Computed values

## orthorhombic MnGaAl intermetallic (Amm2, #38)
r2SCAN results
volume: 16.3 Å3/atom

## monoclinic Mg2Ge3O8 (C2/m, #12)
HSEsol results
volume: 10.1 Å3/atom

## tetragonal neodymium palladium arsenide NdPd4As2 (P4_2/mnm, #136)
r2SCAN results
volume: 17.5 Å3/atom

## rhombohedral Ca3Au4 intermetallic (R-3, #148)
r2SCAN results
volume: 23.2 Å3/atom

## CuAu-type NiPt, nonmagnetic calculation
r2SCAN results
volume: 12.9 Å3/atom

## rocksalt YO, nonmagnetic calculation
r2SCAN+rVV10 results
volume: 13.7 Å3/atom

## orthorhombic strontium zirconium telluride SrZrTe3 (Pnma, #62)
r2SCAN+rVV10 results
volume: 31.9 Å3/atom

## orthorhombic rubidium aluminum antimonide Rb2Al2Sb3 (Pbca, #61)
r2SCAN+rVV10 results
volume: 34.0 Å3/atom

## Ca4Au3Bi (Pmm2)
r2SCAN+rVV10 results
volume: 26.6 Å3/atom

## orthorhombic Y4SbS2 (Cmcm, #63)
r2SCAN+rVV10 results
volume: 24.5 Å3/atom

## CaAu2O4 (I41/a)
HSE06 results
volume: 13.0 Å3/atom
lab value: volume = 12.86 Å³/atom (diffraction)

## tetragonal Ag2HgGeSe4 (I-4, #82)
r2SCAN results
volume: 26.6 Å3/atom

## CaTiMo(PO4)3 (R3c)
r2SCAN+U results
volume: 13.3 Å3/atom

## wolframite-type MnMoO4
r2SCAN+U results
volume: 11.4 Å3/atom
lab value: MnMoO4 (C2/m): volume = 14.23 Å³/atom (diffraction)

## Gd7Ni8SbO16 (C2/m)
HSE06 results
volume: 16.1 Å3/atom

## orthorhombic Cs10NbAsS8Cl4 (Imm2, #44)
HSEsol results
volume: 39.1 Å3/atom

## trigonal Bi4GeTe7 (P-3m1, #164)
r2SCAN+rVV10 results
volume: 33.5 Å3/atom

## monoclinic Al2Si2O5(OH)4 (Cc, #9)
r2SCAN+D4 results
volume: 9.5 Å3/atom
lab value: volume = 9.67 Å³/atom (diffraction)

## monoclinic lanthanum scandium titanium oxide La24ScTi7O48 (Cm, #8)
r2SCAN+U results
volume: 16.1 Å3/atom

## rhombohedral Pt2Cu3 intermetallic (R-3m, #166)
r2SCAN+rVV10 results
volume: 13.1 Å3/atom

## RbCa2Ta3O10 (P4/mmm)
HSE06 results
volume: 14.4 Å3/atom
lab value: volume = 13.99 Å³/atom (diffraction)

## zabuyelite (Li2CO3)
r2SCAN results
volume: 9.7 Å3/atom
lab value: volume = 9.73 Å³/atom (diffraction)

## rhombohedral mercury tantalum telluride HgTaTe2 (R-3m, #166)
r2SCAN+rVV10 results
volume: 28.1 Å3/atom

## trigonal calcium cobalt indium oxide Ca24Co5InO36 (P-3, #147)
HSE06 results
volume: 12.3 Å3/atom